Simulation summary

compound & space group & case & functional & remark & volume [Å³ per atom] & lab value \\
\hline
Ba2SrSiO5 & I4/mcm, tetragonal & - & r2SCAN+D3(BJ) & - & 15.9 & - \\
CdMg3SeTe3 & Amm2, orthorhombic & - & r2SCAN & - & 32.3 & - \\
TbTlSe2 & R-3m & - & PBEsol & - & 28.0 & - \\
Ta2Al3Co3 & C222, orthorhombic & - & PBEsol & - & 13.5 & - \\
YNi4Sn & Cmmm, orthorhombic & - & HSE06 & - & 15.0 & - \\
Y2Ti2SiGe & Imma, orthorhombic & - & r2SCAN+SOC & - & 20.8 & - \\
Sr2Li2HfSe5 & C2/m & -0.5% biaxial strain in the (001) plane & r2SCAN & - & 24.4 & - \\
ZrSn2S5Se & P3m1 & -0.8% biaxial strain in the (0001) plane & LDA & - & 21.6 & - \\
FePb2 & Fmmm, orthorhombic & - & HISS & - & 23.8 & - \\
MgSiO3 ilmenite & - & - & PBEsol+D3(BJ) & - & 8.8 & volume 8.75 Å³/atom (diffraction) \\
alpha-VIr & Cmmm & +1.2% uniaxial strain along [010] & PBEsol & - & 13.4 & unstrained VIr (Cmmm): volume 13.67 Å³/atom (diffraction) \\
MnCoIrSn & Pmmm, orthorhombic & - & PBEsol & - & 14.2 & - \\
V4WCr & P4/mmm & - & HSE06 & - & 13.1 & - \\
Ta2CoAl3 & R-3m & at 10 GPa & r2SCAN & - & 13.8 & - \\
MgNi2Al & P63/mmc, hexagonal & - & r2SCAN & - & 13.8 & - \\
TeSe3O8 & Ama2 & -1% uniaxial strain along [010] & SCAN+rVV10 & - & 14.6 & - \\
RuGe2 & C2/m & +1% uniaxial strain along [100] & PET-MAD-S 1.6 (machine-learned potential) & - & 15.6 & - \\
InAl2P3 & P3m1, trigonal & 3 GPa & WC & - & 21.2 & - \\
PbGe3O8 & P2/m, monoclinic & - & r2SCAN+rVV10 & - & 10.3 & - \\
Ta2PtAl3 & P63/mmc, hexagonal & - & EAM (force field) & doubtful: it relaxed to a cell whose proportions differ from the given one's by over 8% & 16.9 & - \\
Ta2Nb3CN4 & P3m1, trigonal & - & LDA & - & 10.6 & - \\
CsLiTeCl6 & P312, trigonal & 8 GPa & r2SCAN & - & 24.6 & - \\
Ge4Sn2S4TeSe & Cm, monoclinic & - & HSE06 & - & 24.1 & - \\
SnZr3SSe7 & P3m1, trigonal & - & rVV10 & - & 26.0 & - \\
ordered BaSn0.5Ge0.5 & Amm2, orthorhombic & +2.25% equibiaxial strain in (001) & optB88-vdW & - & 38.9 & - \\
YScAuAg & F-43m, cubic & - & optB88-vdW & - & 21.7 & - \\
TiMo5 & Cmmm & - & HSE06 & - & 15.4 & - \\
wurtzite SiGe & P63mc & at 1.5 GPa & LDA & - & 20.6 & - \\
LiTaIrIn & F-43m, cubic & - & r2SCAN & - & 15.8 & - \\
Ga8P4As3Sb & P3m1, trigonal & - & PBEsol & - & 22.0 & - \\
Ti2Mo2Se5Te3 & P3m1, trigonal & +1% equibiaxial strain in (0001) & rVV10 & - & 24.4 & - \\
NaGaGeS4 & I-4, tetragonal & - & vdW-DF3-opt2 & - & 23.7 & - \\